{"formula": "MgV2O5", "sg": "Cmcm, #63", "xc": "DFT-r2SCAN", "highest spin magnetic moment among all atomic sites [Bohr magnetons]": 0.778}
{"formula": "TiCoCu2", "sg": "P4/mmm, #123", "xc": "PBEsol+DMFT", "calculated band-gap energy [eV]": 0.00}
{"formula": "B4PAs2Sb", "sg": "Cm, #8", "case": "neutral phosphorus antisite on the antimony site, 48-atom cell, from the pure elements", "xc": "DFT (LDA)", "remark": "doubtful: it includes the strain energy of another functional's geometry", "formation energy [eV]": -1.55}
{"formula": "BaCuSn", "sg": "P-6m2, #187", "case": "neutral tin self-interstitial, 24-atom cell, from the pure elements", "xc": "DFT-HSE06", "remark": "doubtful: it includes the strain energy of another functional's geometry", "formation energy [eV]": 0.05}
{"formula": "(0001)-oriented Rh3Pt surface", "sg": "P63/mmc, #194", "case": "4.4 Å film", "xc": "TASK", "work function φ [eV]": 4.92}
{"formula": "Hf2Te3Se5", "sg": "Pm, #6", "xc": "r²SCAN+SOC", "formation energy [eV atom⁻¹]": -0.75}
{"formula": "Rh2Ga2Ge", "sg": "P-3m1", "case": "(10-10) surface, 10.7 Å film", "xc": "r²SCAN+D3(BJ)-ATM", "work function φ [eV]": 4.61}
{"formula": "(1 0 0)-oriented zinc oxide surface", "sg": "Pnma, #62", "case": "19.8 Å film", "xc": "DFT-HSE06", "calculated band-gap energy [eV]": 2.54, "experimental value": "bulk ZnO (phase not stated): band gap = 3.4 eV (Zn-excess phosphor)"}
{"formula": "La2HfZrPt2", "sg": "Ibam, #72", "xc": "DFT-r2SCAN", "calculated band-gap energy [eV]": 0.00}
{"formula": "Zr2Nb3Fe", "sg": "R-3m, #166", "case": "substitutional molybdenum impurity at the iron site, 1 in 4", "xc": "vdW-DF-C09", "remark": "doubtful: it includes the strain energy of another functional's geometry", "substitution energy [eV]": 0.19}
{"formula": "Sc2MoO6", "sg": "P42/mnm, #136", "xc": "MACE-MPA-0 (machine-learned potential)", "G_VRH [GPa]": 76.20, "Young's modulus (Voigt–Reuss–Hill average) [GPa]": 200.6, "C11 [GPa]": 224.6, "C12 [GPa]": 159.4, "C13 [GPa]": 129.1, "C33 [GPa]": 380.8}
{"formula": "Zr5Ti3N8", "sg": "Cmm2, #35", "case": "substitutional tantalum impurity at the zirconium site (site 1 of 4), 1 in 10", "xc": "optPBE-vdW", "density of states N(E) averaged over approximately EF ± 0.4 eV [states/eV per atom]": 0.395}
{"formula": "YRuSn2", "sg": "Cmcm", "case": "(001) surface, 3.7 Å film", "xc": "MS0", "density of states N(E) averaged over approximately EF ± 0.2 eV [states/eV per atom]": 1.093}
{"formula": "Ca2Ag", "sg": "Pnma, #62", "case": "neutral calcium self-interstitial, 24-atom cell, Ca-rich", "xc": "DFT (LDA)", "remark": "doubtful: it includes the strain energy of another functional's geometry", "formation energy [eV]": 1.09}
{"formula": "CaYCuTe3", "sg": "P21/m, #11", "xc": "DFT (LDA)", "orientationally averaged effective hole mass (harmonic average) [mₑ]": 0.414}
{"formula": "Pd2P", "sg": "Fm-3m", "case": "(111) surface, 13.0 Å film", "xc": "DFT-HSE06", "remark": "doubtful: it includes the strain energy of another functional's geometry", "surface formation energy [J/m^2]": 0.62}
{"formula": "B2 IrAl", "case": "substitutional rhodium impurity at the iridium site, 1 in 16", "xc": "DFT-HSE06", "substitution energy [eV]": -0.38}
{"formula": "HfZr4Se10", "sg": "C2/m, #12", "xc": "rVV10", "remark": "doubtful: the gap is so narrow that the bands may be inverted", "effective mass of electrons [mₑ]": 0.48}
{"formula": "cesium sodium iron chloride", "sg": "I4/mmm, #139", "case": "substitutional selenium impurity at the chlorine site, 1 in 18", "xc": "DFT-HSE06", "net magnetic moment of the simulation cell (spin only) [Bohr magnetons]": 14, "highest spin magnetic moment among all atomic sites [Bohr magnetons]": 4.196}
{"formula": "Ni2Mo3O8", "sg": "P63mc, #186", "case": "substitutional gold impurity at the nickel site (6-fold site), 1 in 4", "xc": "DFT-HSE06", "remark": "doubtful: the moment doesn't fit the electron count, so bands are partly filled on this k-mesh", "calculated largest energy gap near the Fermi level [eV]": 0.757, "calculated E_gap (HOMO-LUMO) [eV]": 0.000, "net magnetic moment of the simulation cell (spin only) [Bohr magnetons]": 6.778, "highest spin magnetic moment among all atomic sites [Bohr magnetons]": 1.751, "experimental value": "undoped Ni2Mo3O8 (polar hexagonal A2Mo3O8 (kamiokite type), P63mc): band gap = 1.7 eV (single crystal, optical transmittance)"}
{"formula": "Hf5Ge3", "sg": "P63/mcm, #193", "case": "substitutional cobalt impurity at the germanium site, 1 in 12", "xc": "DFT-HSE06", "density of states N(E) averaged over approximately EF ± 0.4 eV [states/eV per atom]": 0.421}
{"formula": "TaRhCo4", "sg": "F-43m", "xc": "DFT-PBEsol", "density of states N(E) averaged over approximately EF ± 0.4 eV [states/eV per atom]": 1.364, "spin polarisation of the electronic states near the Fermi level [%]": -51.46, "highest spin magnetic moment among all atomic sites [Bohr magnetons]": 1.298}
{"formula": "Al3PAs2", "sg": "Pm, #6", "case": "substitutional tellurium impurity at the phosphorus site (site 1 of 2), 1 in 8", "xc": "DFT (LDA)", "remark": "doubtful: it includes the strain energy of another functional's geometry", "substitution energy [eV]": 1.25}
{"formula": "CoAsO4", "sg": "C2/m, #12", "xc": "DFT-r2SCAN", "remark": "doubtful: it includes the strain energy of another functional's geometry", "formation energy [eV atom⁻¹]": -1.29}